Computed values

DFT (LDA) run on rock-salt magnesium selenide finished: calculated widest band gap in the vicinity of the Fermi level = 1.647 eV, calculated energy separation between the highest filled and lowest empty states = 1.647 eV; vs experimental value: MgSe (zinc blende, F-43m): band gap = 4.05 eV (300 K)
DFT-HSE06 run on BaAg2GeSe4 [I222], Sn_Ge, site fraction 1/4 finished: calculated widest band gap in the vicinity of the Fermi level = 1.028 eV, calculated energy separation between the highest filled and lowest empty states = 1.028 eV; vs experimental value: undoped BaAg2GeSe4 (I222): band gap = 1.57 eV (298 K, diffuse reflectance)
PBEsol+D3(BJ) run on spinel zinc gallate [Fd-3m] finished: calculated widest band gap in the vicinity of the Fermi level = 2.601 eV, calculated energy separation between the highest filled and lowest empty states = 2.601 eV
DFT-HSE06 run on MgCd7Te8 [Fmm2], neutral Te vacancy (site 3 of 4), 32-atom cell finished: calculated widest band gap in the vicinity of the Fermi level = 1.793 eV, calculated energy separation between the highest filled and lowest empty states = 1.793 eV